Computed values

| Crystal | Symmetry | System | Theory | Remark | Result | measured |
|---|---|---|---|---|---|---|
| Si2GeO6 | C2 | +2.4% biaxial strain in the (001) plane, other dimensions held | DFT (PBEsol) | doubtful | hole effective mass (harmonic mean over directions) 3.188 mₑ | - |
| Na6LiAuS4 | C2/m, No. 12 | - | DFT (PBEsol) | doubtful | hole effective mass (harmonic mean over directions) 1.723 mₑ | - |
| H2SO3 | P1 | - | rev-vdW-DF2 | doubtful | hole effective mass (harmonic mean over directions) 3.495 mₑ | - |
| ordered Ge1.5Si1.5N4 | R3, No. 146 | - | optB88-vdW | doubtful | hole effective mass (harmonic mean over directions) 1.458 mₑ | - |
| GeSi2N4 | P21/m | at 15 GPa | revPBE+D3(BJ) | - | hole effective mass (harmonic mean over directions) 1.115 mₑ | - |
| 3R-MoSe2 | - | (0001)-plane biaxial strain: -0.75% | LDA (VWN) | - | hole effective mass (harmonic mean over directions) 0.938 mₑ | MoSe2 (P63/mmc): hole mass = 0.6 m_e (monolayer, 80 K, micro-ARPES) |
| SnSi2O6 | C2, No. 5 | +2% strain along [001], no Poisson relaxation | rev-vdW-DF2 | - | hole effective mass (harmonic mean over directions) 2.966 mₑ; total energy per atom referenced to zero strain 1.524 meV/atom; tension-positive uniaxial stress 1.833 GPa | - |
| ordered In0.5Ga0.5N | Cm, No. 8 | under uniaxial strain of -1% in the [010] direction | GLLB-SC | - | hole effective mass (harmonic mean over directions) 0.326 mₑ | - |
| GePSe3 | C2/m, No. 12 | - | rev-vdW-DF2 | - | hole effective mass (harmonic mean over directions) 0.420 mₑ | - |
| LaAlO3 | P-3m1 | - | AM05 | - | hole effective mass (harmonic mean over directions) 1.429 mₑ | - |
| Sr3Zr2O7 | I4/mmm, No. 139 | - | DFT (PBE) | - | hole effective mass (harmonic mean over directions) 1.421 mₑ | - |
| Ba2PbHfO6 | P4/mmm, No. 123 | - | PBE+U | doubtful | hole effective mass (harmonic mean over directions) 1.242 mₑ | - |
| ZnInAlO4 | Imma | - | DFT (PBEsol) | doubtful | hole effective mass (harmonic mean over directions) 1.380 mₑ | - |
| Zn2InGa3O8 | R-3m | on the lattice of Zn2InAl3O8 | DFT (PBEsol) | doubtful | hole effective mass (harmonic mean over directions) 2.564 mₑ | - |
| Li3SrAlTe4 | P-43m, No. 215 | (001)-plane biaxial strain: +2% | DFT (PBE) | - | hole effective mass (harmonic mean over directions) 0.817 mₑ; total energy per atom referenced to zero strain 3.320 meV/atom; mean in-plane stress (negative in compression) 0.908 GPa | - |
| KAuZrS3 | Cmcm | - | DFT (PBE) | - | hole effective mass (harmonic mean over directions) 0.623 mₑ | - |
| GaB2N2P | P3m1, No. 156 | P = 12 GPa | GLLB-SC | - | hole effective mass (harmonic mean over directions) 0.373 mₑ | - |
| Ba2ZrSnO6 | P4/mmm, No. 123 | - | DFT (PBEsol) | doubtful | hole effective mass (harmonic mean over directions) 1.206 mₑ | - |
| Ga5AlN6 | R3, No. 146 | - | DFT-LDA | - | hole effective mass (harmonic mean over directions) 0.469 mₑ | - |
| PtSe2 | - | isolated sheet, in-plane uniaxial ε = -0.5%, ⊥ shortest lattice translation | GFN1-xTB (tight binding) | - | hole effective mass (harmonic mean over directions) 1.977 mₑ; total energy per atom referenced to zero strain 0.144 meV/atom; uniaxial stress (tension positive) -0.232 N/m | - |
| ZrHf2S4Se2 | P3m1, No. 156 | (0001)-plane biaxial strain: +0.5% | PBE+D3(BJ) | - | hole effective mass (harmonic mean over directions) 0.310 mₑ; total energy per atom referenced to zero strain 0.462 meV/atom; mean in-plane stress (negative in compression) 0.773 GPa | - |
| TiSiO4 | P2, No. 3 | - | AM05 | doubtful | hole effective mass (harmonic mean over directions) 2.036 mₑ | - |
| Sc2AlBN4 | Pm | on the lattice of Ga2AlBN4 | DFT (PBEsol) | doubtful | hole effective mass (harmonic mean over directions) 1.457 mₑ | - |
| wurtzite AlN | - | -2.4% biaxial strain in (10-10), no Poisson relaxation | DFT (PBE) | - | hole effective mass (harmonic mean over directions) 0.675 mₑ; total energy per atom referenced to zero strain 18.60 meV/atom; mean in-plane stress (negative in compression) -12.06 GPa | - |